Computed values

Crystal	Symmetry	System	Method	Remark	Result	measured
Ca2Pd2Ge	#43	-	r²SCAN	-	bulk elastic modulus 66 GPa	-
Li2SrSnSe4	#121	-	HSE06	-	theoretical bandgap 2.62 eV	-
ZnCr2Se4	Fd-3m	-	r²SCAN	-	mass density 5.51 g/cm3; formation energy ΔE_cp relative to the most competing phases -30 meV per atom; cohesive energy 3.52 eV atom⁻¹	density 5.55 g/cm³ (spinel, X-ray)
K2Se3	#36	-	r²SCAN	-	shear elastic modulus 10 GPa; Young's modulus of elasticity 26 GPa	-
SrB4O7	#31	-	HSE06	-	theoretical bandgap 9.22 eV	optical gap 10.33 eV (orthorhombic Pmn21, optical absorption edge)
CsAlO2	#227	-	r²SCAN	-	bulk elastic modulus 103 GPa	-
TlSe-type InGaTe2	I4/mcm	(310) surface	r²SCAN	-	surface formation energy 0.21 J/m²	-
pseudobrookite Fe2TiO5	-	start: r²SCAN	DFT (r²SCAN)	-	E_g (r2SCAN starting point of G0W0) 1.71 eV	-
Gd2PtGe2	C2/m	-	r²SCAN	the magnetic order is undecided	maximum atomic magnetic moment μ_max 7.24 μB; saturation magnetization 0.00 T; magnitude of the spin polarization at the Fermi level 0.00 %; energy advantage of parallel spin alignment over the best alternative arrangement -3 meV per magnetic atom	-
BaV8O16	#2	-	PBEsol+DMFT at 600 K	-	magnetic-ion character at the poorer band edge in DMFT, set to 0 if gapless or if a wide band determines the gap 77 %	-
Ca4Al2Si2O11	#5	-	r²SCAN	-	net magnetization 0.00 μB per atom	-
Ba2O(SO4)	C2/m	(001) surface	r²SCAN	-	surface formation energy 0.32 J/m²	-
Cr2C	#60	nonmagnetic calculation	r²SCAN	-	mass density 6.65 g/cm3; cohesive energy 4.79 eV atom⁻¹; total density of states (TDOS) at E_F 0.787 per eV per atom	-
YCoGa3Ge	#107	-	anisotropic Eliashberg theory in r²SCAN	-	superconducting transition temperature from anisotropic Eliashberg theory with the r2SCAN functional 0.0 K	-
K2LiBO3	#5	-	diffusion Monte Carlo on cohesion (with LDA's fixed nodes)	-	DMC cohesive energy 4.81 eV atom⁻¹	-
HgCo2S4	#227	compare: mixture	RPBE	-	RPBE equilibrium volume 17.91 Å^3/atom; E_form (GGA-RPBE) -0.191 eV atom⁻¹	-
FePt5 (151) surface	#65	-	r²SCAN+rVV10	-	workfunction 5.35 eV	-
LiCrSi2O6	#15	-	derived from the RPA on the spins' coupling (on r²SCAN+U's orbitals)	too small to rank the orders	ΔE_RPA = E(FM) − E(lowest antiparallel order) 2 meV per magnetic atom	-
Ta5NiRu6	#71	-	r²SCAN	-	net magnetization 0.00 μB per atom	-
Ca3BN3	#123	-	HSE06	-	theoretical minimum vertical gap between the valence and conduction bands 1.36 eV	-
BaTh(PO4)2	C2/c	-	r²SCAN0	-	volume 13.4 Å^3/atom	-
K2BaF4	#141	-	r²SCAN	-	mass density 3.59 g/cm3; formation energy ΔE_cp relative to the most competing phases 51 meV per atom; cohesive energy 4.45 eV atom⁻¹	-
MgGa2GeN4	#121	-	HSE06	-	theoretical bandgap 3.43 eV	-
GaAsSe	#62	-	r²SCAN+rVV10	-	ΔH_f -0.45 eV atom⁻¹	-
A-site-ordered perovskite YCu3Cr4O12	-	-	r²SCAN	-	bulk elastic modulus 235 GPa	-
V7W (01-12) surface	#166	-	r²SCAN	-	workfunction 4.69 eV	-
Hf2PbC	P63/mmc	-	r²SCAN	-	volume 17.9 Å^3/atom	-
orthorhombic SiS2	Ibam	-	the RPA on formation and cohesion (on r²SCAN's orbitals)	-	cohesive energy E_coh from ACFDT-RPA 4.09 eV atom⁻¹; energy of formation from the elements within the RPA -0.78 eV atom⁻¹	cohesive energy 4.21 eV per atom (heats of formation), formation enthalpy -250.6 kJ/mol (298 K)
RuN	F-43m	-	the RPA on formation and cohesion (on r²SCAN's orbitals)	-	energy of formation from the elements within the RPA 0.42 eV atom⁻¹; cohesive energy E_coh from ACFDT-RPA 5.25 eV atom⁻¹	-
CsCu4S3	#123	-	r²SCAN	-	net magnetization 0.00 μB per atom	-
HoCoAl2	#63	-	r²SCAN	-	mass density 6.68 g/cm3; formation energy ΔE_cp relative to the most competing phases 8 meV per atom; total density of states (TDOS) at E_F 0.72 per eV per atom	-
MgCr2S4	Fd-3m	-	r²SCAN	-	mass density 3.23 g/cm3; formation energy ΔE_cp relative to the most competing phases -23 meV per atom; cohesive energy 4.18 eV atom⁻¹	-